Computed values

ramsdellite TiO2 (Pnma), Ge substituting for O (site 2 of 2), 1 in 16 by MACE-MPA-0 (machine-learned potential) → substitution energy 6.22 eV
Na2SrO2 (11-20) (No. 164), 7.5 Å thick by MACE-MPA-0+D3(BJ) (machine-learned potential) → surface energy 1.04 J/m2
hafnium dioxide (No. 31) by HSE12s → theoretical smallest direct gap 6.060 eV; vs observed: HfO2 (monoclinic, P21/c): smallest direct gap = 5.61 eV (powder, 300 K, diffuse reflectance)
shandite Co3Sn2S2, neutral Va_Sn center (6-fold site), periodic cell with 28 atoms by WC → density of states within about 0.4 eV of the Fermi level 0.576 states/eV per atom, net spin moment of the cell 0.000 μB, largest spin moment on one atom 0.000 μB
Mg4PbSe5 (No. 44), Te_Se center (next to 4 Mg), dopant: Te, 2.86% by HSE06 → theoretical widest gap near the Fermi level 2.209 eV, theoretical gap between filled and empty levels 2.209 eV
In2Sb4Te9 (No. 8), freestanding sheet, layer count 1 by vdW-DF (remark: doubtful) → ionization energy 5.09 eV
MgNb2S4 (001) (No. 58), 6.7 Å thick by r2SCAN → ionization energy 4.19 eV
V4Ni5 (No. 139), Zn_Ni center (next to 8 Ni and 4 V), 1/15 substitution by BEEF-vdW → density of states within about 0.4 eV of the Fermi level 1.151 states/eV per atom
Rb2KNb3O9 (P3m1) by PBEsol (remark: doubtful) → hole mass (harmonic mean over directions) 1.685 m_e
Ti4CoSn (No. 124), Al_Sn center, 1/4 substitution by PBEsol → density of states within about 0.4 eV of the Fermi level 1.339 states/eV per atom
Zr5Si4 (P63/mcm), neutral Si vacancy (8-fold site), 36-atom cell, Si-rich by BEEF-vdW (remark: doubtful: it includes the strain energy of another functional's geometry) → formation energy 1.02 eV
Ca4MgS5 (No. 71) by PBEsol → formation energy -2.04 eV/atom
FeSbTe (No. 62) by HSE06 (remark: not the ground state; doubtful: it relaxed to a cell whose proportions differ from the given one's by over 8%) → formation energy 0.02 eV/atom
Mg2MnI6 (No. 162), freestanding sheet, 2-layer by HSE06 → net magnetic moment 0.56 μB/atom
CaPtSi (No. 198), Sn_Si center, 1/16 substitution by HSE06 → density of states within about 0.4 eV of the Fermi level 0.226 states/eV per atom
Ba2ZnO3 (No. 15), Pd_Zn center, 1/4 substitution by PBEsol → substitution energy 2.94 eV
HfZrTa2Ge2 (No. 107), neutral Zr_Ta center, periodic cell with 30 atoms by PBEsol → density of states within about 0.4 eV of the Fermi level 0.524 states/eV per atom
NbAuAl (100) (No. 107), 8.9 Å thick by LDA → theoretical band gap 0.00 eV
NbVO5 (No. 11) by r2SCAN → formation energy -2.66 eV/atom
Y6CoCu5 (C2/m), Au substituting for Cu (site 2 of 3), 1 in 10 by BEEF-vdW → density of states within about 0.4 eV of the Fermi level 0.755 states/eV per atom
Fe3CoNi (110) (No. 99), 3.5 Å thick by r2SCAN → work function 4.56 eV
MgScCrS4 (No. 74), Hf_Sc center, 1/4 substitution by r2SCAN (remark: doubtful: the moment doesn't fit the electron count, so bands are partly filled on this k-mesh) → net spin moment of the cell 12.86 μB, largest spin moment on one atom 3.078 μB
Hg2STe (I-42d) by r2SCAN → theoretical gap between filled and empty levels 0.000 eV
TiWCr2N2 (No. 99), O_N center (next to 1 Cr, 1 Ti and 4 W), 1/8 substitution by r2SCAN+rVV10 → density of states within about 0.4 eV of the Fermi level 0.394 states/eV per atom
ScAgGe (11-20) (No. 187), 6.5 Å thick by PBEsol → surface energy 1.37 J/m2
NaBaGaF6 (P312), Pb substituting for Na, 1 in 6 by r2SCAN+rVV10 → net spin moment of the cell 1 μB, largest spin moment on one atom 0.186 μB
Ir5Au (No. 10) by r2SCAN → lattice constant a 3.890 Å, lattice constant b 3.884 Å, lattice constant c 6.193 Å, density 21.65 g/cm³, mean distance to the nearest neighbour 2.687 Å, mean distance from Au to its 12 nearest neighbours 2.788 Å
Sr2Pd4As3Sb (No. 115), neutral Sb_Pd center (site 1 of 3), periodic cell with 30 atoms by r2SCAN → density of states within about 0.4 eV of the Fermi level 0.420 states/eV per atom
α-FeMoO4 (C2/m) by PBEsol+DMFT → largest lasting moment of a d shell in the paramagnet 3.784 μB, largest instantaneous moment of a d shell 3.825 μB
MgZrPtAg (110) (No. 216), 7.0 Å thick by HSE12s (remark: doubtful: it includes the strain energy of another functional's geometry) → surface energy 1.29 J/m2
CaPd2In7 (100) (No. 139), 9.2 Å thick by r2SCAN+SOC (remark: doubtful) → density of states within about 0.2 eV of the Fermi level 0.596 states/eV per atom
YCuSi (No. 47) by SOGGA → density of states within about 0.4 eV of the Fermi level 0.515 states/eV per atom